{"formula": "VScO3", "sg": "Pnma, No. 62", "xc": "SOGGA", "calculated band gap [eV]": 0.0}
{"formula": "KCN (potassium cyanide)", "sg": "R3m, No. 160", "xc": "HSE06", "calculated band gap [eV]": 6.8}
{"formula": "Zr3Te2Se", "sg": "R32", "xc": "HSE06", "calculated band gap [eV]": 0.0}
{"formula": "ZnCd2S2Te", "sg": "P3m1, No. 156", "case": "+1.5% uniaxial strain along [1-100], other dimensions held", "xc": "r2SCAN", "remark": "doubtful: the gap is so narrow that the bands may be crossed or inverted", "calculated band gap [eV]": 0.1}
{"formula": "SnPb3Cd2S6", "sg": "P3m1, No. 156", "xc": "N12-SX", "calculated band gap [eV]": 0.9}
{"formula": "RaO", "sg": "Fm-3m", "xc": "HSEsol", "calculated band gap [eV]": 2.9}
{"formula": "SnAu2MgS4", "sg": "I-42m, No. 121", "xc": "PBEsol0", "calculated band gap [eV]": 1.1}
{"formula": "C4H7BrINS2", "sg": "Cc, No. 9", "xc": "r2SCAN", "calculated band gap [eV]": 2.7}
{"formula": "MgCN2 (magnesium cyanamide)", "sg": "R-3m, No. 166", "case": "-1.5% biaxial strain in the (11-20) plane, other dimensions held", "xc": "M06-SX", "calculated band gap [eV]": 5.8}
{"formula": "PbBaGe2O6", "sg": "Fm-3m, No. 225", "xc": "M06-2X", "calculated band gap [eV]": 4.9}
{"formula": "VRh", "sg": "P4/mmm", "xc": "SCAN", "calculated band gap [eV]": 0.0}
{"formula": "AlSmH6", "sg": "R-3m, No. 166", "xc": "PBEsol", "calculated band gap [eV]": 0.0}
{"formula": "SrPbZrVO6", "sg": "F-43m", "case": "on the lattice of SrCaZrVO6", "xc": "vdW-DF-C09", "calculated band gap [eV]": 0.0}
{"formula": "RhMn3", "sg": "P-4m2, No. 115", "xc": "r2SCAN", "calculated band gap [eV]": 0.0}
{"formula": "Ta2CoAg", "sg": "Pmm2", "case": "on the lattice of Mo2CoAg", "xc": "r2SCAN", "calculated band gap [eV]": 0.0}
{"formula": "Al4Cu3La2Mg", "sg": "P-4m2, No. 115", "case": "-3.6% biaxial strain in the (100) plane", "xc": "HSE06", "calculated band gap [eV]": 0.0}
{"formula": "KAu2P", "sg": "I-42d", "xc": "MGGAC", "calculated band gap [eV]": 1.2}
{"formula": "Ba2YTaO6", "sg": "P4/mmm", "xc": "WC", "calculated band gap [eV]": 0.6, "measured": "Ba2YTaO6 (Fm-3m): band gap = 4.6 eV (powder, diffuse reflectance)"}
{"formula": "SeO2 (selenium dioxide)", "sg": "P2_12_12_1, No. 19", "case": "at 2 GPa", "xc": "LAK", "calculated band gap [eV]": 4.1}
{"formula": "Pd5MnCd4", "sg": "P4/mmm, No. 123", "case": "spins alternating (100) planes", "xc": "HSE06", "calculated band gap [eV]": 0.0}
{"formula": "Sr2VS4", "sg": "I4/mmm", "xc": "PBEsol", "calculated band gap [eV]": 0.0}
{"formula": "SnCaSb2O8", "sg": "C2/m, No. 12", "case": "on the lattice of CaSnAs2O8", "xc": "HSE06", "calculated band gap [eV]": 3.1}
{"formula": "Co3Pd2Ge3", "sg": "P3m1", "case": "on the lattice of Co3Pd2Ni3", "xc": "r2SCAN", "calculated band gap [eV]": 0.0}
{"formula": "C8H32N4O16P4", "sg": "I-4", "case": "at 1 GPa", "xc": "TASK", "calculated band gap [eV]": 8.2}